Computed values

At the GLLB-SC level, orthorhombic CsPbBr$_{3}$ [Pnma] (r2SCAN+rVV10 optimized structure) shows a calculated E$_{gap}$ of 3.43 eV.

At the RPBE level, Na2 O7 Ti3 [P2$_{1}$/m] shows a formation energy of -2.62 eV per atom. Experiment gives it a formation enthalpy of -3479.8 kJ/mol (monoclinic, 298.15 K).

At the rev-vdW-DF2 level, PbCl2-type BaI$_{2}$ shows a calculated minimum direct energy gap of 3.19 eV.

According to PBE+D3, Cs2 Ge3 S8 Zn1 [P2$_{1}$/c] (remark: it relaxed far from the starting structure) has an a of 7.265 angstrom, a b-axis lattice constant of 16.971 angstrom, a c lattice constant of 15.023 angstrom and a lattice parameter β of 124.37 degrees.

At the CAM-B3LYP level, CaMg2Bi2 [P-3m1] (on the r2SCAN+rVV10 structure) shows a calculated minimum direct energy gap of 3.34 eV.

At the PBE0 level, triclinic Ag$_{2}$Mo$_{2}$O$_{7}$ (remark: it relaxed far from the starting structure; of the electrons alone, at long wavelengths) shows an index of refraction of 2.05 and a Δn of 0.164.

According to BEEF-vdW, post-perovskite CaIrO$_{3}$ has a formation energy of -1.71 eV per atom.

At the PBE0 level, NaCl-type YbP shows a formation energy of -1.16 eV per atom.

At the rev-vdW-DF2 level, Heusler Rh$_{2}$MnGe shows a formation energy of -0.41 eV per atom.

At the r2SCAN+D3 level, chromite (FeCr$_{2}$O$_{4}$) (remark: D3 may have made this false) shows a calculated minimum direct energy gap of 0.73 eV. In experiments on FeCr2O4 (Fddd), the band gap is 2.5 eV (single crystal, 10 K, optical conductivity onset from reflectivity).

According to MACE-MPA-0 (a learned potential that was trained on PBE), at its own relaxed structure and not DFT's, CrB-type YSi has a formation energy of -0.85 eV per atom. Experiment gives it a formation enthalpy of -135 kJ/mol (298 K).

At the PBE0 level, CsCu2I3 [Cmcm] shows an a of 11.174 angstrom, a b-axis lattice constant of 14.071 angstrom and a c lattice constant of 5.786 angstrom. As measured, CsCu2I3 (Cmcm) has a = 10.548, b = 13.172, c = 6.097 Å (diffraction, on the paper's own axes).

According to HSE06 with spin-orbit coupling, Sn2P2Se6 [P21/c] (on the r2SCAN+rVV10 structure) has a calculated E$_{gap}$ of 1.68 eV. Measurements on it find a band gap of 1.73 eV (single crystal).

According to RPBE, Co1 O6 Sb2 [P4$_{2}$/mnm] has a site-resolved spin magnetic moment of Co of 2.52 μB. As measured, Co1 O6 Sb2 (P42/mnm) has an ordered moment of 3.3 μB (for Co, give or take 0.2, extrapolated to 0 K, by neutron diffraction).

At the BLYP level, YGG (Y$_{3}$Ga$_{5}$O$_{12}$) shows a G$_{iso}$ of 78.3 GPa, an E (polycrystalline average) of 199 GPa, a ν (polycrystalline) of 0.270, a stiffness matrix element C11 of 238 GPa, a stiffness matrix element C12 of 96.8 GPa and a stiffness matrix element C13 of 96.8 GPa. In the lab, it shows a shear modulus of 92 GPa (garnet, single crystal, average from measured elastic constants, Brillouin scattering), a Young's modulus of 235 GPa (garnet, single crystal, average from measured elastic constants, Brillouin scattering), a Poisson's ratio of 0.28 (garnet, single crystal, average from measured elastic constants, Brillouin scattering), a C11 of 287 GPa (single crystal) and a C12 of 117.3 GPa (ultrasonic velocities).

According to HISS, Ba2ZrS4 [I4/mmm] (on the r2SCAN+rVV10 structure) has a calculated minimum direct energy gap of 1.95 eV.

According to r2SCAN+D3, AlB2-type MnB$_{2}$ [P6/mmm] has a formation energy of -0.36 eV per atom. Experimentally, it has a formation enthalpy of -63.4 kJ/mol (at 298 K, by high-temperature solution calorimetry).

According to r2SCAN+rVV10, B27 FeB has an incompressibility of 242 GPa. Experimentally, it has a bulk modulus of 248 GPa (powder, X-ray diffraction in a diamond anvil cell to 24 GPa).

At the r2SCAN, Reuss's bound, as under hydrostatic pressure level, tetragonal TlInSe$_{2}$ [I4/mcm] shows an incompressibility of 26 GPa.

According to B3LYP, chalcopyrite CuGaS$_{2}$ (structure relaxed at the r²SCAN level) has a calculated minimum direct energy gap of 2.41 eV. When it is measured, the band gap is 2.4 eV (chalcopyrite, direct).

According to B3LYP, Bi1 Cu1 O1 Se1 [P4/nmm] has a G$_{iso}$ of 18.4 GPa, an E (polycrystalline average) of 50.9 GPa, a ν (polycrystalline) of 0.385, a stiffness matrix element C11 of 139 GPa, a stiffness matrix element C12 of 53.4 GPa and a stiffness matrix element C13 of 48.0 GPa. Measurements on it find a Young's modulus of 76.5 GPa (298 K) and a Poisson's ratio of 0.25 (298 K).

At the revPBE level, pyrite-type NiSe2 [Pa-3] shows a speed of sound for longitudinal waves of 4.15 km s⁻¹, a S-wave velocity V$_{S}$ of 2.26 km s⁻¹ and a Debye temperature θ$_{D}$ of 287 K. Measurements on it find a Debye temperature of 297 K (calorimetric, low-temperature limit).

At the DFT (r2SCAN) level, NaCl-type LaTe shows an incompressibility of 58 GPa. As measured, LaTe (Fm-3m) has a bulk modulus of 60.6 GPa.

At the AM05 level, Cl4 Cs2 Hg1 [Pnma] shows an atomic volume of 38.9 Å³ per atom. Experimentally, it has a volume of 35.14 Å³/atom (diffraction).